Computed values

With HSE06 hybrid DFT, we obtain for orthorhombic Cs₂GeAs₂ (Ibam) an a of 7.723 Å, a b-axis length of 14.68 Å and a cell length c of 6.651 Å. With r2SCAN meta-GGA, we obtain for a (100)-oriented tetragonal Ir₄YGe₆ surface (I4̄2m) (9.9 Å thick film) a DOS near E_F (about ±0.2 eV) of 0.361 states/eV per atom. With PET-OMAD-S (machine-learned potential), we obtain for tetragonal ordered Ta₀.₆₂₅Nb₀.₃₇₅ (P4/mmm) an elastic modulus C44 of 20.46 GPa, a ν_H of 0.438, a polycrystalline longitudinal elastic wave velocity v_l of 3.711 km s⁻¹, a polycrystalline transverse sound velocity of 1.233 km s⁻¹ and a Debye temperature from elastic constants of 160.5 K. With r2SCAN meta-GGA, we obtain for Au4Ag2Li2Cd (C2/m) a heat of formation of -0.30 eV atom⁻¹. Calculations on a neutral Si-on-As antisite in MgRh6SiAs3 (P-6m2) (33-atom cell, from the pure elements) with r2SCAN meta-GGA yield a ΔE_f of -0.60 eV. With r2SCAN meta-GGA, we obtain for a neutral Zr vacancy defect (Vac_Zr) in trigonal ordered Hf₀.₇₅Zr₀.₂₅P (P3m1) (32-atom supercell) a DOS near E_F (about ±0.4 eV) of 0.324 states/eV per atom. With HSE06 hybrid DFT, we obtain for the (010) surface of Pb3SnSSe3 (Cm) (8.5 Å film) an electron affinity of 3.23 eV. With DFT-LDA, we obtain for MgZr2Al (P4/mmm) a DOS near E_F (about ±0.4 eV) of 0.737 states/eV per atom. Calculations on NbPt2Se3Te3 (Cm) with rev-vdW-DF2 yield a DOS near E_F (about ±0.4 eV) of 0.557 states/eV per atom. With HSE06 hybrid DFT, we obtain for tetragonal NbTiZr₂N₄ (P4mm) a DOS near E_F (about ±0.4 eV) of 0.289 states/eV per atom. With optB88-vdW, we obtain for Mo substituting for Sn in IrSn (P-3m1) (1 in 18) a DOS near E_F (about ±0.4 eV) of 0.432 states/eV per atom. With HSE06 hybrid DFT, we obtain for a neutral S vacancy defect (Vac_S) in tetragonal ordered CdS₀.₄Se₀.₆ (I4̄m2) (30-atom cell, μ_i = μ_i(pure element)) (remark: doubtful: it includes the strain energy of another functional's geometry) a ΔE_f of 2.96 eV. With r2SCAN meta-GGA, we obtain for a (110)-oriented orthorhombic Pd₂B surface (Pnnm) (6.9 Å thick film) a specific surface energy of 1.46 J/m^2. Calculations on cubic ScRa₂SbO₆ (Fm3̄m) with DFT (PBEsol) yield a shear modulus (VRH average) of 93.17 GPa, an aggregate Young's modulus Y (VRH) of 230.6 GPa, an elastic modulus C11 of 256.7 GPa and an elastic modulus C12 of 91.38 GPa. Calculations on a (112̄0)-oriented trigonal Sn₂SrGe₂ surface (P3̄m1) (9.6 Å thick film) with HSE06 hybrid DFT yield a DOS near E_F (about ±0.2 eV) of 0.466 states/eV per atom. Calculations on orthorhombic ordered SrS₀.₂₅Te₀.₆₂₅Se₀.₁₂₅ (Immm) with r2SCAN meta-GGA yield a V/N of 34.5 A^3/atom. Calculations on a (110)-oriented cubic AgYMg₂ surface (F4̄3m) (5.0 Å thick film) with r2SCAN meta-GGA yield an E_vac − E_F of 3.54 eV. Calculations on Cd3SnAt8 (Pm) with rVV10 yield an electron band mass of 0.21 mₑ. With HSE06 hybrid DFT, we obtain for Nb4W2RuCu (R-3m) a DOS near E_F (about ±0.4 eV) of 0.434 states/eV per atom. With HSE06 hybrid DFT, we obtain for the (010) surface of SrCrMn2F8 (Cmmm) (11.1 Å film) (remark: not the ground state) a specific surface energy of 0.32 J/m^2. With DFT (PBEsol), we obtain for tetragonal ordered LaCr₂Si₀.₅Ge₁.₅C (I4mm) a heat of formation of -0.45 eV atom⁻¹. Calculations on U2Co2Sn (P4/mbm) with DFT (PBEsol) yield an a of 7.216 Å, a cell length c of 3.343 Å, a density ρ of 13.60 g cm⁻³, a mean nearest-neighbour distance of 2.672 Å and a smallest interatomic separation of 2.639 Å. When U2Co2Sn (P4/mbm) is measured, a = 7.208 Å (X-ray diffraction). Calculations on a neutral O vacancy defect (Vac_O) (site 2 of 3) in monoclinic InLa₃O₃ (C2/m) (28-atom supercell) with HSE06 hybrid DFT (remark: doubtful) yield a DOS near E_F (about ±0.4 eV) of 0.181 states/eV per atom. Calculations on a (100)-oriented orthorhombic PdTa₃ surface (Cmmm) (5.2 Å thick film) with mBEEF yield an E_vac − E_F of 3.89 eV.